{"formula": "tungsten titanium telluride (WTiTe₄)", "sg": "Cm", "xc": "HSE03", "calculated band gap [eV]": 0.00}
{"formula": "SrCuSF", "sg": "P4/nmm", "xc": "evGW@r²SCAN", "calculated smallest direct gap [eV]": 3.288, "experiment": "band gap = 3.1 eV"}
{"formula": "intermetallic Ag₃Ni", "sg": "P4/mmm", "xc": "PBEsol", "volume [Å³/atom]": 15.0}
{"formula": "Ge₂S₃Te", "case": "sheet, +1.6% equibiaxial in-plane strain", "xc": "HSE12s", "density of states within about 0.2 eV of the Fermi level [states/eV per atom]": 0.166}
{"formula": "MnCo3Pd", "sg": "Imm2", "case": "-3.6% biaxial strain in the (010) plane", "xc": "MACE-MPA-0 (machine-learned potential)", "volume [Å³/atom]": 12.0}
{"formula": "Hf3AuN", "sg": "Pm-3m", "case": "-2% biaxial strain in the (110) plane", "xc": "r²SCAN", "volume [Å³/atom]": 16.5}
{"formula": "Ca₂Al₂O₅ (dicalcium aluminate)", "sg": "Immm", "xc": "r²SCAN", "energy of formation [eV/atom]": -2.98, "experiment": "Ca2Al2O5 (amorphous): formation enthalpy = -695 kcal/mol (298 K, glass)"}
{"formula": "MgCdZn4Te6", "sg": "P3m1", "xc": "SevenNet-l3i5 (machine-learned potential)", "bulk modulus [GPa]": 40}
{"formula": "PoSe3", "sg": "Im-3m", "case": "+0.75% biaxial strain in the (001) plane", "xc": "r²SCAN", "density of states within about 0.2 eV of the Fermi level [states/eV per atom]": 0.570, "mean Fermi velocity [10⁵ m/s]": 12.75, "energy relative to the unstrained cell [meV/atom]": 0.740, "mean in-plane stress, positive in tension [GPa]": 0.873}
{"formula": "Al₃PAsSb", "sg": "P3m1", "xc": "OFR2", "hole mass (harmonic mean over directions) [m_e]": 0.296}
{"formula": "GeZr6C6Sn", "sg": "R3m", "xc": "MACE-MPA-0 (machine-learned potential)", "energy of formation [eV/atom]": -0.07}
{"formula": "BaMg₂Si₂O₇", "sg": "C2/c", "case": "uniaxial strain ε = +1% along [100]", "xc": "r²SCAN+D3(BJ)-ATM+SOC", "remark": "doubtful", "hole mass (harmonic mean over directions) [m_e]": 6.271}
{"formula": "Sn₂VSSe₅", "sg": "P3m1", "xc": "r²SCAN+D3(BJ)", "volume [Å³/atom]": 23.9}
{"formula": "intermetallic Au₈AgSn₂", "sg": "C2/m", "xc": "vdW-DF-cx", "density of states within about 0.4 eV of the Fermi level [states/eV per atom]": 0.291}
{"formula": "beryllium cadmium mercury telluride (BeCdHgTe₃)", "sg": "Cm", "xc": "HSE06", "elastic Debye temperature [K]": 191.5}
{"formula": "Be₂Mg₃Se₂Te₃", "sg": "R3m", "case": "(0001) in-plane biaxial strain of -2%", "xc": "r²SCAN+rVV10", "volume [Å³/atom]": 25.4}
{"formula": "TaNb5P6", "sg": "Amm2", "case": "-3% biaxial strain in the (100) plane, other dimensions held", "xc": "PBEsol", "density of states within about 0.4 eV of the Fermi level [states/eV per atom]": 0.274, "energy relative to the unstrained cell [meV/atom]": 39.11, "mean in-plane stress, positive in tension [GPa]": -14.05}
{"formula": "ruthenium bismuth oxide (Ru₂BiO₆)", "sg": "P-31m", "case": "(0001) in-plane biaxial strain of +3%", "xc": "PBEsol+DMFT", "largest lasting moment of a d shell in the paramagnet [μB]": 1.371, "largest instantaneous moment of a d shell [μB]": 2.012, "mass enhancement of the quasiparticles": 2.861}
{"formula": "scheelite-type lead tungstate", "sg": "I4₁/a", "case": "uniaxial strain ε = +1% along [001]", "xc": "SevenNet-l3i5 (machine-learned potential)", "volume [Å³/atom]": 15.8, "experiment": "unstrained PbWO4 (I41/a): volume = 14.89 Å³/atom (diffraction)"}
{"formula": "cesium chromium selenide (CsCrSe₂)", "sg": "R-3m", "xc": "WC", "elastic constant C33 [GPa]": 91.78, "elastic constant C44 [GPa]": 30.04, "largest spin moment on one atom [μB]": 2.826, "magnetocrystalline anisotropy (positive for an easy axis) [meV/atom]": 0.011, "magnetocrystalline anisotropy per volume (positive for an easy axis) [MJ/m³]": 0.071, "orbital moment of the most magnetic element [μB]": -0.004}
{"formula": "intermetallic Co₃PdNi₂", "sg": "P2/m", "xc": "HSE06", "volume [Å³/atom]": 12.6}
{"formula": "Cu₂CoSnS₄ (copper cobalt tin sulfide)", "sg": "Fmm2", "xc": "PET-OMat-S (machine-learned potential)", "volume [Å³/atom]": 19.8, "experiment": "Cu2CoSnS4 (I-42m): volume = 19.63 Å³/atom (diffraction)"}
{"formula": "Ga₂ScB₃N₆", "sg": "P-62m", "xc": "rev-vdW-DF2", "remark": "doubtful: it relaxed to a cell whose proportions differ from the given one's by over 8%", "mean electron mass [m_e]": 0.61}
{"formula": "Ba₃As₂S₈", "sg": "P-3m1", "case": "+1.5% biaxial strain parallel to (0001), zero out-of-plane strain", "xc": "HSE06", "onset of strong absorption (10 per μm) [eV]": 3.981, "reflectance at 589 nm [%]": 15.78, "refractive index at 589 nm": 2.318, "extinction coefficient at 589 nm": 0.000, "refractive index at 193 nm": 2.863, "extinction coefficient at 193 nm": 1.290}